Computed values

PBE+D3(BJ) predicts that HgClI [No. 115] has an electron band mass of 0.19 m₀.
GGA-PBEsol predicts that rutile CoF2 has a maximum site-projected spin moment of 2.530 μ_B. Measurements on it find an ordered moment of 2.57 μB (for Co, at a low temperature).
GGA-PBEsol predicts that AsZrN2Cl [I-4m2] has a D_calc of 4.693 g/cm3, a ⟨dNN⟩ of 2.121 Å, an a of 3.723 Å and a ⟨d⟩ from the As site to its 2 NNs of 1.958 Å.
GGA-PBE gives Hf5NbC3N3 [No. 156] (on the lattice of Ti5NbC3N3) a ⟨dNN⟩ of 2.156 Å and a ⟨d⟩ from the Hf site to its 6 NNs of 2.166 Å.
DFT-LDA predicts that ZnTe (zinc telluride) (-4.5% uniaxial strain along [110], other dimensions held) has a calculated energy band gap of 0.83 eV. Experiment gives unstrained ZnTe (F-43m) a band gap of 2.26 eV.
GGA-PBE gives HfTiO4 (hafnium titanium oxide) [No. 12] a calculated energy band gap of 2.78 eV. Experimentally, HfTiO4 (orthorhombic, Pbcn) has an optical gap of 3.42 eV (film, annealed, indirect allowed transition, XPS Hf:Ti 0.38:0.62, optical absorption).
PBEsol+D3(BJ) predicts that Al2SeS [No. 187] has a volume of 21.9 Å³ per atom.
PBE0@PBE gives Al2S3 (aluminum sulfide) [No. 9] (-3% biaxial strain in the (001) plane) a calculated smallest direct gap of 4.653 eV. Measurements on unstrained Al2S3 (α, P61) find a band gap of 4.1 eV (300 K).
GGA-PBEsol predicts that the Ti-Ta-Co-Al compound TiTaCo3Al3 [No. 25] (at 1.5 GPa) has a density of states N(E) averaged over approximately EF ± 0.2 eV of 0.919 states/eV per atom.
GGA-PBE gives Ca2Zn3O5 (calcium zinc oxide) [No. 71] (at 8 GPa) an a of 3.099 Å, a lattice constant b of 4.134 Å, a unit-cell edge length c of 18.09 Å, a D_calc of 5.107 g/cm3, a ⟨dNN⟩ of 2.067 Å and a shortest O nearest-neighbour distance of 1.908 Å.
GGA-PBE gives WMo3S4Se4 [P3m1] (+1.2% biaxial strain in the (0001) plane) a calculated smallest direct gap of 1.195 eV.
HSE06@PBE predicts that HfZrGe4Si2O16 [No. 12] (-2.25% biaxial strain in the (001) plane, other dimensions held) has a calculated smallest direct gap of 3.900 eV.
DFT-LDA gives CdMg2Sn [F-43m] a ⟨vF⟩ of 9.247 10⁵ m/s.
PET-MAD-S 1.6 (machine-learned potential) gives ZrTaC2 [Pmm2] a volume of 12.5 Å³ per atom.
GGA-PBEsol predicts that the Ru-Co-Cu compound Ru3Co6Cu5 [No. 156] (+1% uniaxial strain along [0001], other dimensions held) has a density of states N(E) averaged over approximately EF ± 0.4 eV of 0.990 states/eV per atom, a spin polarization near the Fermi level of -21.70 %, a maximum site-projected spin moment of 1.609 μ_B, an E_strained − E_unstrained of 1.187 meV atom⁻¹ and a uniaxial stress (tension positive) of 3.512 GPa.
GGA-PBE predicts that a sheet of BiSbTe3 has an EA of 4.44 eV.
PET-OMAD-S (machine-learned potential) predicts that cubic Rb2SiF6 [Fm-3m] (-0.5% uniaxial strain along [001]) has an E_strained − E_unstrained of 0.029 meV atom⁻¹ and a uniaxial stress (tension positive) of -0.108 GPa.
r2SCAN+rVV10 gives B2NP [No. 38] a volume of 12.6 Å³ per atom.
rev-vdW-DF2 predicts that TaMoTe4 (tantalum molybdenum telluride) [No. 187] (+2.4% biaxial strain in the (0001) plane) has an a of 3.692 Å, a unit-cell edge length c of 13.68 Å, a D_calc of 8.093 g/cm3, a ⟨dNN⟩ of 2.784 Å, a shortest Ta nearest-neighbour distance of 2.806 Å and a longest Ta–X distance (X = first-shell neighbor) of 2.806 Å.
GFN1-xTB (tight binding) gives Si2CGe [No. 8] (-3.6% biaxial strain in the (010) plane) a density of states N(E) averaged over approximately EF ± 0.2 eV of 0.040 states/eV per atom, an E_strained − E_unstrained of 36.64 meV atom⁻¹ and an avg. in-plane stress (+ = tension) of -10.31 GPa.
GGA-PBEsol predicts that H4Pb2CuO4Cl2 [P4mm] (-1% biaxial strain in the (001) plane) (remark: doubtful: the gap is so narrow that the bands may be inverted) has a harmonic mean of the directional hole effective masses of 2.355 m₀.
GGA-PBEsol gives rock-salt TiN [Fm-3m] (+1% biaxial strain in the (001) plane) a D_calc of 5.436 g/cm3, a ⟨dNN⟩ of 2.094 Å, a shortest N nearest-neighbour distance of 2.094 Å, a longest N–X distance (X = first-shell neighbor) of 2.124 Å and a strain perpendicular to the (001) plane of -0.418 %. When unstrained TiN (face-centred cubic, Fm-3m) is measured, the density is 5.4 g/cm³ (298 K).
revPBE predicts that TiWO5 (titanium tungsten oxide) [No. 38] (+4.5% uniaxial strain along [001]) (remark: doubtful) has a density of states N(E) averaged over approximately EF ± 0.2 eV of 0.079 states/eV per atom.
GGA-PBE gives La2Mn3FeSi4 (lanthanum manganese iron silicide) [No. 115] a magnetic moment of 0.61 Bohr magnetons per atom.